Simulation summary

compound & space group & case & method & remark & result & experiment \\
\hline
RbK₂H₂F & I4/mmm & (001)-plane biaxial strain: -0.75% & DFT-LDA & - & theoretical lowest direct bandgap 3.438 eV & - \\
NbPtCu₂ & P4/mmm & - & BLYP & - & electronic DOS in a window of about ±0.2 eV centered on the Fermi energy 1.242 states/eV per atom; mean magnitude of the group velocity on the Fermi surface 2.981 10⁵ m/s & - \\
Sc2S2Te & Immm & +3% biaxial strain in the (100) plane & r2SCAN meta-GGA & - & strain-induced change in total energy 16.02 meV/atom; mean biaxial stress (tension positive) 3.298 GPa & - \\
PdIn & Pm-3m & - & MS1 & - & volume 17.3 Å3/atom & - \\
Be₂SeTe & I4̄2d & (100)-plane biaxial strain: +2.25% & vdW-DF-cx & - & volume 20.3 Å3/atom & - \\
Li₄CaSb₂ & R3̄m & - & PET-OMat-S+D3(BJ) (machine-learned potential) & - & elastic modulus C44 21.38 GPa; νH 0.169; vL (polycrystal) 4.515 km s⁻¹; polycrystalline transverse sound velocity 2.849 km s⁻¹; elastic Debye temperature θD 341.6 K & - \\
AgAuICl & Cm & - & DFT (PBEsol) & - & hole effective mass (harmonic mean over directions) 1.353 m₀; Voigt–Reuss–Hill shear modulus 3.48 GPa; polycrystalline Young's modulus (Hill) 9.45 GPa; νH 0.357; vL (polycrystal) 1.629 km s⁻¹ & - \\
Ni₂GaAl & P6₃/mmc & - & r2SCAN meta-GGA & - & phonon contribution to the basal-plane electrical resistivity at 300 K 5.873 uOhm cm; phonon-limited resistivity along the c axis at 300 K 10.57 uOhm cm; electron-phonon mass enhancement parameter λ 0.224; electron mean free path at 300 K 13.61 nm & - \\
TiPd₃Zn₂ & P4/mmm & - & DFT-LDA & doubtful: it includes the strain energy of another functional's geometry & enthalpy of formation -0.64 eV atom⁻¹ & - \\
AgF₃ & R3̄c & - & HSE12 & doubtful & theoretical band gap Eg 0.00 eV & - \\
Ba₂P₂O₇ & C2/m & at the lattice parameters of Sr₂P₂O₇ & r2SCAN meta-GGA & - & lowest zone-center optical phonon frequency (negative if imaginary) -103.8 cm⁻¹; direction-averaged optical dielectric constant 2.851; directionally averaged long-wavelength refractive index 1.688 & - \\
TiNb₂V & F4̄3m & - & HSE12s & - & theoretical band gap Eg 0.00 eV & - \\
V6B3C & Amm2 & on the lattice of Mo6B3C & DFT (PBEsol) & - & lowest zone-center optical phonon frequency (negative if imaginary) 190.1 cm⁻¹ & - \\
BaAgCl₆ & R3̄m & - & r2SCAN meta-GGA & - & lowest zone-center optical phonon frequency (negative if imaginary) -65.77 cm⁻¹ & - \\
Sr₂AgAuBi₂ & Cm & - & r2SCAN+D4 & - & electronic DOS in a window of about ±0.4 eV centered on the Fermi energy 0.060 states/eV per atom & - \\
Zn₃Mg & P6₃/mmc & at the lattice parameters of Zn₃Al & DFT (PBEsol) & - & theoretical band gap Eg 0.00 eV & - \\
SrRhGa6 & P4/mmm & - & DFT (PBEsol) & - & electronic DOS in a window of about ±0.2 eV centered on the Fermi energy 0.320 states/eV per atom & - \\
TiRhPt & Imm2 & - & PET-OMAD-S (machine-learned potential) & - & enthalpy of formation -0.72 eV atom⁻¹ & - \\
FeMnO₃ & R3̄ & - & optPBE-vdW & - & volume 9.9 Å3/atom & - \\
YIn3 & I4/mmm & - & DFT (PBEsol) & - & intrinsic resistivity at 300 K 19.7 uOhm cm & YIn3 (Pm-3m): resistivity 8 μΩ cm (single crystal, 295 K, four-wire resistance) \\
SrCuGa & P6₃/mmc & - & DFT-LDA & - & volume 22.0 Å3/atom & - \\
TaPt₂ & Cmcm & shear strain of +1.5% between the [001] and [100] directions & r2SCAN+rVV10 & - & theoretical band gap Eg 0.00 eV & - \\
CdSnSiO5 & C2/c & -2.4% uniaxial strain along [001] & DFT (PBEsol) & - & lowest zone-center optical phonon frequency (negative if imaginary) 10.15 cm⁻¹; direction-averaged optical dielectric constant 3.863; directionally averaged long-wavelength refractive index 1.966 & - \\
BaSrAg & I4mm & - & PET-MAD-S 1.6 (machine-learned potential) & without LO-TO splitting & highest Γ-point phonon frequency 102 cm⁻¹ & - \\
BaCdO₂ & P3₁21 & - & DFT (PBEsol) & doubtful & hole effective mass (harmonic mean over directions) 5.344 m₀ & - \\
V₆Sn₂O & P3̄m1 & at the lattice parameters of Ti₆Sn₂O & DFT (PBEsol) & doubtful & intrinsic resistivity at 300 K 143.6 uOhm cm & - \\
CGe2Pb5 & I-42m & - & PET-MAD-S 1.6 (machine-learned potential) & - & Voigt–Reuss–Hill shear modulus 20.39 GPa; polycrystalline Young's modulus (Hill) 53.67 GPa; elastic modulus C11 69.90 GPa; elastic modulus C12 40.54 GPa; elastic modulus C13 38.04 GPa; elastic modulus C33 65.67 GPa & - \\
CaPdTe & F-43m & - & r2SCAN meta-GGA & - & me* 0.06 m₀ & - \\
normal spinel Mg₂TiO₄ & Fd3̄m & - & PET-MAD-S 1.6 (machine-learned potential) & - & volume 10.5 Å3/atom & - \\
La₂Zr₂O₇ & C2/m & - & DD-RSH-CAM & - & theoretical band gap Eg 7.17 eV & - \\
Ge₃S₂Se₄ & P3̄m1 & - & r2SCAN+rVV10 & - & electronic DOS in a window of about ±0.2 eV centered on the Fermi energy 0.137 states/eV per atom & - \\
KZnP & P6₃/mmc & at the lattice parameters of RbZnP & HSE06 hybrid DFT & - & average nearest-neighbour interatomic distance 2.787 Å; ⟨dNN⟩ (K site, 12-fold coordination) 3.613 Å & - \\